{"formula": "rhombohedral Rb4SnP2", "sg": "R-3m, no. 166", "xc": "optB88-vdW", "remark": "without LO-TO splitting", "highest Γ-point phonon frequency [cm-1]": 243}
{"formula": "Cu2MnTiS2Se2", "sg": "Fmm2", "xc": "GGA-PBEsol", "remark": "not the ground state", "net spin moment [μ_B/atom]": 0.62}
{"formula": "tetragonal TaTiNb4Si4", "sg": "P4/m, no. 83", "xc": "SevenNet-0 (machine-learned potential)", "remark": "without LO-TO splitting", "highest Γ-point phonon frequency [cm-1]": 395}
{"formula": "monoclinic ordered GaAl0.5In0.5NAs", "sg": "Pm, no. 6", "xc": "optB88-vdW", "remark": "doubtful: it includes the strain energy of another functional's geometry", "E_f [eV per atom]": -0.38}
{"formula": "rhombohedral BaGeF", "sg": "R-3m, no. 166", "xc": "SevenNet-l3i5 (machine-learned potential)", "modulus of rigidity (Hill average) [GPa]": 14.19, "E_Hill [GPa]": 38.63, "Hill-averaged Poisson ratio": 0.361, "longitudinal wave velocity of the polycrystalline aggregate [km/s]": 3.619, "vt (polycrystal) [km/s]": 1.689, "ΘD (elastic) [K]": 192.4}
{"formula": "rhombohedral Y2Sc2AlN5", "sg": "R3m, no. 160", "case": "+2% uniaxial strain along [1-100], other dimensions held", "xc": "HSE", "average nearest-neighbor distance [Å]": 2.274, "minimum distance from Sc to its nearest neighbors [Å]": 2.268, "longest Sc–neighbour distance in the first coordination sphere [Å]": 2.311}
{"formula": "orthorhombic ordered Cd0.25Zn0.75S0.5Se0.5", "sg": "Amm2, no. 38", "case": "on the lattice of MgZn3S2Se2", "xc": "DD-PBE0", "calculated band-gap energy [eV]": 2.42}
{"formula": "Na2CaHfTe4", "sg": "P2/m", "case": "-2.4% biaxial strain in the (001) plane", "xc": "optB88-vdW", "remark": "doubtful: the gap is so narrow that the bands may be crossed or inverted", "calculated smallest direct gap [eV]": 0.072}
{"formula": "bcc V", "case": "started as R-3m", "xc": "r²SCAN", "density ρ [g cm⁻³]": 6.347, "average nearest-neighbor distance [Å]": 2.587, "lattice parameter a [Å]": 2.987, "minimum nearest-neighbour distance for V [Å]": 2.587, "measured": "density 6100 kg/m³ (at STP), a = 3.03 Å (bcc)"}
{"formula": "monoclinic Pt5Li", "sg": "C2/m, no. 12", "xc": "MACE-MPA-0 (machine-learned potential)", "B0 [GPa]": 193}
{"formula": "LuLiSSe", "sg": "R-3m", "xc": "PET-OMAD-S (machine-learned potential)", "single-crystal elastic constant C11 [GPa]": 68.25, "single-crystal elastic constant C12 [GPa]": 60.26, "single-crystal elastic constant C13 [GPa]": 32.87, "single-crystal elastic constant C33 [GPa]": 63.07, "single-crystal elastic constant C44 [GPa]": 26.75}
{"formula": "hexagonal Ti2AlN", "sg": "P63/mmc, no. 194", "case": "+2% uniaxial strain along [1-100], other dimensions held", "xc": "MACE-MPA-0 (machine-learned potential)", "softest optical mode frequency at q = 0 (negative if unstable) [cm-1]": 98.10}
{"formula": "tetragonal ordered ZnS0.8Te0.2", "sg": "I-4m2, no. 119", "xc": "LDA", "remark": "without LO-TO splitting", "highest Γ-point phonon frequency [cm-1]": 327}
{"formula": "tetragonal ordered MgHf0.5Zr0.5Pt2", "sg": "P4/mmm, no. 123", "xc": "PET-MAD-S 1.6 (machine-learned potential)", "B0 [GPa]": 143}
{"formula": "rhombohedral ordered In0.5Ga0.5P0.5As0.5", "sg": "R3m, no. 160", "xc": "PET-MAD-S 1.6 (machine-learned potential)", "remark": "without LO-TO splitting", "highest Γ-point phonon frequency [cm-1]": 360}
{"formula": "triclinic ordered Rb0.25K0.75IBr0.5Cl0.5", "sg": "P1, no. 1", "xc": "r²SCAN", "static dielectric constant ε0": 8.0}
{"formula": "triclinic H2AlBr5", "sg": "P1, no. 1", "xc": "HSE06+D3(BJ)", "remark": "doubtful", "reciprocal of the direction-averaged inverse hole effective mass [m0]": 1.812}
{"formula": "Ga2S3", "sg": "Imm2", "xc": "GGA-PBEsol", "V/N [Å^3/atom]": 21.2, "measured": "Ga2S3 (Cc): volume 21.34 Å³/atom (294 K, diffraction)"}
{"formula": "hexagonal SrAgAs", "sg": "P63/mmc, no. 194", "xc": "GGA-PBEsol", "single-crystal elastic constant C44 [GPa]": 30.51, "Hill-averaged Poisson ratio": 0.240, "longitudinal wave velocity of the polycrystalline aggregate [km/s]": 4.084, "vt (polycrystal) [km/s]": 2.387, "ΘD (elastic) [K]": 272.7, "measured": "Debye temperature 220 K (single crystal, calorimetric, low-temperature Cp/T fit with T^3 and T^5 terms)"}
{"formula": "monoclinic Rb2Li2ThO4", "sg": "C2/m, no. 12", "case": "+1.5% biaxial strain in the (010) plane", "xc": "GGA-PBEsol", "elastic strain energy [meV/atom]": 2.673, "average in-plane stress (tensile positive) [GPa]": 1.743}
{"formula": "SrSnV2O8", "sg": "P-3m1", "case": "-4.5% biaxial strain in the (11-20) plane, other dimensions held", "xc": "r²SCAN", "remark": "without LO-TO splitting", "highest Γ-point phonon frequency [cm-1]": 1046}
{"formula": "cubic ordered Zn0.75Cd0.25", "sg": "Pm-3m, no. 221", "xc": "MACE-MPA-0 (machine-learned potential)", "E_f [eV per atom]": 0.08}
{"formula": "tetragonal ScRhCu2", "sg": "P4/mmm, no. 123", "xc": "HSE", "V/N [Å^3/atom]": 14.2}
{"formula": "BaSi2", "sg": "I41/amd", "xc": "SCAN", "calculated band-gap energy [eV]": 0.00, "measured": "BaSi2 (phase not stated): band gap 1.3 eV (approximate value)"}